Computed values

B2 NiAl in Pm-3m by PBE → average volume per atom 12.1 Å^3/atom; vs measured: volume 11.96 Å³/atom (diffraction)
HfWN in Cmmm by PBEsol → density of electronic states g(E) within roughly 0.2 eV on either side of the Fermi level 0.650 states/eV per atom
PbGe4Se3Te2 in R3m by PET-OMAD-S (machine-learned potential) → lowest Γ-point phonon frequency excluding acoustic modes (imaginary reported as negative) 28.17 cm-1
cubic ZnTe, under biaxial strain of -1% in the (001) plane by r2SCAN+D3(BJ) → average volume per atom 27.8 Å^3/atom; vs measured: unstrained ZnTe (F-43m): volume 28.08 Å³/atom (diffraction)
GaBNP in P3m1, on the lattice of AlBNP by PBEsol → calculated smallest valence-to-conduction band gap at the same k-point 0.534 eV
K2SiO3 in Cmc2_1 by revPBE (remark: doubtful: it includes the strain energy of another functional's geometry) → ΔHf -2.17 eV atom⁻¹; vs measured: K2SiO3 (orthorhombic): formation enthalpy -1542 kJ/mol
Hf3ZrO8 in P-42m, under biaxial strain of +2% in the (001) plane by PBEsol (remark: doubtful) → lowest Γ-point phonon frequency excluding acoustic modes (imaginary reported as negative) 15.11 cm-1
LiOsSi2O6 in Fm-3m by MACE-MPA-0 (machine-learned potential) → average volume per atom 11.4 Å^3/atom
SnSi3C2Ge2 in Pmm2, +1.5% uniaxial deformation along [010] by PBEsol → lattice parameter a 3.183 Å, lattice parameter b 3.839 Å, lattice constant c 10.71 Å, ρ_calc 4.722 g/cc, average nearest-neighbour interatomic distance 2.075 Å, minimum distance from Ge to its nearest neighbors 2.365 Å
NaPt2S3 in R-3m by r2SCAN → directionally averaged hole effective mass (harmonic mean) 1.159 mₑ
AsSbSe2Te in P2/m by r2SCAN+D3(BJ) → compression modulus 34 GPa
kyanite (Al2SiO5), +3% uniaxial deformation along [001] by r2SCAN → electron band mass 0.41 mₑ
CrTiCN in P4/mmm, -3% uniaxial deformation along [100] by r2SCAN (remark: not the ground state) → density of electronic states g(E) within roughly 0.2 eV on either side of the Fermi level 0.229 states/eV per atom, mean carrier speed at the Fermi energy 3.735 10⁵ m/s, degree of spin polarisation around EF 51.60 %, maximum spin magnetic moment on a single atom 2.260 μ_B
CSi5N8 in I-4 by PET-OMat-S+D3(BJ) (machine-learned potential) → average volume per atom 8.9 Å^3/atom
TiCoCuAl in P4mm, under biaxial strain of -0.8% in the (001) plane by PBEsol → lattice parameter a 2.787 Å, lattice constant c 6.495 Å, ρ_calc 6.496 g/cc, average nearest-neighbour interatomic distance 2.493 Å, minimum distance from Co to its nearest neighbors 2.465 Å, longest Co–X distance (X = first-shell neighbor) 2.510 Å
Zn4S3Se in Pm, +1.5% uniaxial strain along [001], other dimensions held by PBEsol → directionally averaged hole effective mass (harmonic mean) 0.373 mₑ, strain-induced change in total energy 1.443 meV per atom, uniaxial normal stress (compression negative) 1.778 GPa
CrPS4 in C2/m by LDA → average volume per atom 18.7 Å^3/atom; vs measured: CrPS4 (C2): volume 20.16 Å³/atom (diffraction)
TiVO4 in Cmmm by WC → density of electronic states g(E) within roughly 0.2 eV on either side of the Fermi level 0.466 states/eV per atom, degree of spin polarisation around EF 99.49 %, maximum spin magnetic moment on a single atom 0.910 μ_B
NaNO2 in Imm2 by BLYP+D3(BJ) → lowest Γ-point phonon frequency excluding acoustic modes (imaginary reported as negative) 152.1 cm-1
GaAl5N4As2 in P3m1 by PET-OMAD-S (machine-learned potential) → ΔHf -0.66 eV atom⁻¹
KRbAu2O4 in Amm2, under biaxial strain of -1% in the (001) plane by PET-MAD-S 1.6+D3(BJ) (machine-learned potential) → average volume per atom 19.7 Å^3/atom
BiGaO3 in R3c by PET-OMAD-S (machine-learned potential) → average volume per atom 12.0 Å^3/atom
Na6CrO5 in Cmcm by PBE+U → maximum spin magnetic moment on a single atom 2.100 μ_B
BaMn2Sb2 in I4/mmm, +2.4% uniaxial deformation along [110] by LDA (remark: not the ground state) → density of electronic states g(E) within roughly 0.2 eV on either side of the Fermi level 0.989 states/eV per atom, degree of spin polarisation around EF -38.86 %, maximum spin magnetic moment on a single atom 3.159 μ_B; vs measured: unstrained BaMn2Sb2 (tetragonal ThCr2Si2-type, I4/mmm): ordered moment 3.83 μB (single crystal, for Mn, 6 K, single-crystal neutron diffraction)
γ-TiH in P4_2/mmc, +3% biaxial (001) strain at constant perpendicular cell length by PBEsol → density of electronic states g(E) within roughly 0.2 eV on either side of the Fermi level 0.603 states/eV per atom, mean carrier speed at the Fermi energy 2.424 10⁵ m/s, strain-induced change in total energy 14.90 meV per atom, average in-plane stress (tensile positive) 7.754 GPa
NbMoO5 in Amm2, P = 6 GPa by PBE → average volume per atom 13.3 Å^3/atom
WGeO4 in Cmmm by PET-MAD-S 1.6 (machine-learned potential) → lowest Γ-point phonon frequency excluding acoustic modes (imaginary reported as negative) 137.1 cm-1
CeMg in Pm-3m, +1.6% uniaxial deformation along [001] by PW91 (remark: without LO-TO splitting) → highest-frequency Γ mode without LO–TO splitting 214 cm-1
CdCl2, sheet by PBEsol (remark: without LO-TO splitting) → highest-frequency Γ mode without LO–TO splitting 233 cm-1
BaSb2 in Pa-3 by PBEsol → average volume per atom 43.7 Å^3/atom; vs measured: BaSb2 (P21/m): volume 35.13 Å³/atom (diffraction)
YGaO3 in R-3c by PBE → ρ_calc 6.038 g/cc, average nearest-neighbour interatomic distance 2.039 Å, lattice parameter a 5.492 Å, lattice constant c 13.05 Å, average Y-site bond length (3 nearest neighbors) 2.217 Å
Mg4CdO5 in Immm, P = 8 GPa by PBEsol → electron band mass 0.34 mₑ